Computed values

- trigonal magnesium orthogermanate (Mg2GeO4) (P-3m1, trigonal): r2SCAN volume 10.9 Å^3/atom; vs experiment: Mg2GeO4 (Fd-3m): volume 10.01 Å³/atom (diffraction)